Compound; Symmetry; Case; Method; Theoretical Eg [eV]; experiment
LaCuGa3; I4mm; +2% axial strain in the [110] direction; r²SCAN; 0.00; unstrained LaCuGa3 (I4mm): band gap 0 eV (a metal, no gap)